According to PET-OMAD-S (machine-learned potential), K4AgAuSbAs (Cm) (+0.75% biaxial strain in the (001) plane) has a V/N of 31.1 Å^3/atom.

According to DFT (PBEsol), Pt₃Pd₅ (Cmm2) (biaxial ε∥ = +1%, (001) plane) has an electronic density of states near the Fermi level (within about 0.2 eV) of 1.977 states/eV per atom, a strain energy of 2.871 meV per atom and a mean in-plane stress σ∥ (positive = tensile) of 3.178 GPa.

At the DFT (PBE) level, ZrTi₉Ge₆ (Amm2) shows an electronic density of states near the Fermi level (within about 0.4 eV) of 0.752 states/eV per atom.

According to DFT (LDA), GaAlN2 (P3m1) has a directional harmonic mean hole mass ⟨1/mh*⟩⁻¹ of 0.678 m0.

According to DFT (r2SCAN), Na₂VF₆ (C2/m) (remark: doubtful) has a me* of 7.57 m0.

At the AM05 level, Mg₄GeSiO₈ (P3m1) shows a calculated band gap of 3.74 eV.

At the PET-OMat-S (machine-learned potential) level, IrNi₃Si₄ (Cc) shows a formation enthalpy of -0.54 eV/atom.

According to DFT (LDA), In₃Te₄ (R3̄m) has an electronic density of states near the Fermi level (within about 0.2 eV) of 0.248 states/eV per atom.

At the DFT (r2SCAN) level, Pt₆TiSi₂ (P6̄) (biaxial ε∥ = -2%, (0001) plane) shows an a-axis lattice constant of 6.545 angstrom, a c lattice constant of 3.613 angstrom, a calculated density of 15.79 g/cm3, an average distance from each atom to its closest neighbor of 2.453 angstrom, a d_min(Ti–first shell) of 2.463 angstrom and a maximum first-shell bond length around titanium of 2.717 angstrom.

According to MACE-MPA-0+D3(BJ) (machine-learned potential), MgLa₂TiO₆ (P2₁/c) (+1% uniaxial strain parallel to [100]) has a V/N of 12.3 Å^3/atom. Experimentally, unstrained MgLa2TiO6 (P21/c) has a volume of 12.10 Å³/atom (diffraction).

At the PET-OMAD-S (machine-learned potential) level, Cd₄Se₃Te (P3m1) (biaxial ε∥ = -1.2%, (0001) plane) shows a V/N of 29.2 Å^3/atom.

At the DFT (r2SCAN) level, FeCo₂Si₆ (P3̄m1) shows a V/N of 12.6 Å^3/atom.

At the PBE+D3(BJ) level, In₃GaTe₂Se₂ (P3m1) (+1.6% uniaxial strain parallel to [112̄0]) shows a V/N of 31.3 Å^3/atom.

At the DFT (r2SCAN) level, β-hafnium (remark: doubtful: the cell is unstable against strain in DFT) shows an elastic tensor component C11 of 75.61 GPa, an elastic tensor component C12 of 119.3 GPa and an elastic tensor component C44 of 61.74 GPa.

According to DFT (PBEsol), AlScTa₂O₈ (P2) has a me* of 1.82 m0.

According to PBE+D3(BJ), LiAg₂F₆ (P321) (remark: doubtful: it includes the strain energy of another functional's geometry) has a formation enthalpy of -1.43 eV/atom.

At the hybrid DFT (HSE06) level, tin dioxide (P3₂21) shows a calculated band gap of 3.45 eV. Experimentally, SnO2 (rutile, P42/mnm) has a band gap of 3.7 eV (0 K).

According to PET-OMat-S (machine-learned potential), CdMg3O4 (P3m1) (remark: without LO-TO splitting) has a highest-frequency Γ mode without LO–TO splitting of 614 cm⁻¹.

According to DFT (PBE), HoSmCo₄P₄ (P4/mmm) has a V/N of 14.0 Å^3/atom.

According to SevenNet-l3i5 (machine-learned potential), CrFe2 (Fmmm) (remark: doubtful: it relaxed to a cell whose proportions differ from the given one's by over 8%) has a B0 of 122 GPa.

According to DFT (r2SCAN), Fe₂Co₃Cu₃ (P4mm) has a formation enthalpy of 0.06 eV/atom.

At the MS2 level, SnCdS2 (P4/mmm) (+1% uniaxial strain along [100]) shows an electronic density of states near the Fermi level (within about 0.2 eV) of 0.171 states/eV per atom and a ⟨vF⟩ of 6.617 10⁵ m/s.

According to DFT (PBEsol), WMoN₂ (P3m1) (biaxial ε∥ = +2%, (101̄0) plane) has an electronic density of states near the Fermi level (within about 0.2 eV) of 0.699 states/eV per atom.

At the DFT (r2SCAN) level, InAlGa₂N₃P (Pm) (remark: doubtful: the gap is so narrow that the bands may be crossed or inverted) shows a calculated band gap of 0.10 eV.

According to DFT (LDA), PbCdSSe (P3m1) (+0.5% uniaxial strain parallel to [112̄0]) has a calculated minimum direct energy gap of 0.698 eV.

According to r2SCAN+D3(BJ), TiPtSe₂Te₂ (Pm) (remark: doubtful: it includes the strain energy of another functional's geometry) has a formation enthalpy of -0.67 eV/atom.

At the rev-vdW-DF2 level, Ge4S2SeTe (Pm) (-1% biaxial strain in the (001) plane) shows a V/N of 23.3 Å^3/atom.

According to DFT (LDA), LaYAl₂O₆ (I4̄2m) (-2.4% uniaxial strain parallel to [100]) has a calculated band gap of 3.40 eV.

According to r2SCAN+D3(BJ), In₃Ga₃S₂Se₄ (Cm) (-1% uniaxial strain parallel to [100]) has a me* of 0.16 m0.

At the DFT (PBEsol) level, a sheet of InGaS2 (remark: doubtful) shows a directional harmonic mean hole mass ⟨1/mh*⟩⁻¹ of 4.849 m0.

According to rev-vdW-DF2, GaSbSeTe2 (Imm2) has a formation enthalpy of -0.15 eV/atom.

At the DFT (PBEsol) level, Y₂InGaO₆ (R3) (at 12 gigapascals) shows a V/N of 11.9 Å^3/atom.